Computed values

mBJ predicts that Hg$_{3}$PI$_{3}$ (Pm) has a computed smallest direct gap of 1.494 eV.
LDA gives Bi$_{5}$Co$_{5}$V$_{4}$ (I$\bar{4}$) (keeping the V$_{4}$Co$_{5}$Sb$_{5}$ lattice) a computed smallest direct gap of 0.859 eV.
HSE06 predicts that Al$_{2}$LuLaO$_{6}$ (P4/mmm) has a computed smallest direct gap of 5.219 eV.
LDA gives LiBSe$_{2}$ (I$\bar{4}$2d) (-1% [001] uniaxial strain) a computed smallest direct gap of 1.654 eV.
mTASK gives 3R-ScCuO$_{2}$ a computed smallest direct gap of 3.200 eV. In the lab, it shows an optical gap of 3.88 eV (3-layer polytype, powder, UV-vis absorption spectra).
HSE06+D3 predicts that CH3Cl (Cmc21) (at 1.5 GPa) has a computed smallest direct gap of 7.410 eV.
TM gives PbK$_{2}$Cl$_{4}$ (C2/m) a computed smallest direct gap of 3.556 eV.
HSE06 predicts that HfCdO$_{3}$ (R$\bar{3}$) (keeping the CaHfO$_{3}$ lattice) has a computed smallest direct gap of 4.699 eV.
PBEsol+D3 predicts that C$_{5}$H$_{7}$N$_{11}$O$_{6}$ (P$\bar{1}$) (at a pressure of 2 GPa) has a computed smallest direct gap of 1.653 eV.
HSE06 gives c-Na$_{3}$SbS$_{4}$ a computed smallest direct gap of 3.010 eV.
HSE06 gives Mg6S5Se (C2/m) a computed smallest direct gap of 3.627 eV, an arithmetic mean of the Voigt and Reuss shear moduli of 54.38 GPa, an isotropic Young's modulus in the Voigt–Reuss–Hill (VRH) scheme of 132.4 GPa, a Poisson's ratio (Hill) of 0.218, a longitudinal wave speed c$_{L}$ in a polycrystal of 7.117 km s⁻¹ and a transverse acoustic velocity v$_{T}$ in polycrystalline form of 4.275 km s⁻¹.
mBJ predicts that ordered InTe$_{0.5}$Se$_{0.5}$ (Fmmm) (under biaxial strain of -2.25% in the (010) plane) (remark: doubtful: the gap is so narrow that the bands may be crossed or inverted) has a computed smallest direct gap of 0.134 eV.
r²SCAN predicts that Ag$_{2}$SiS$_{3}$ (Cc) has a computed smallest direct gap of 1.881 eV.
HSE06 predicts that BaSbO$_{3}$ (C2/m) has a computed smallest direct gap of 2.720 eV. In experiments on BaSbO3 (breathing-distorted cubic perovskite, Fm-3m), the smallest direct gap is 2.54 eV (powder, 300 K, diffuse reflectance spectroscopy).
HSE06@PBE predicts that Ag$_{2}$MgF$_{12}$ (P$\bar{4}$m2) has a computed smallest direct gap of 2.651 eV.
LDA predicts that SnS2 (Fd-3m) has a computed smallest direct gap of 1.142 eV. As measured, SnS2 (CdI2 type (C6), P-3m1) has a smallest direct gap of 2.88 eV (direct transition, optical absorption).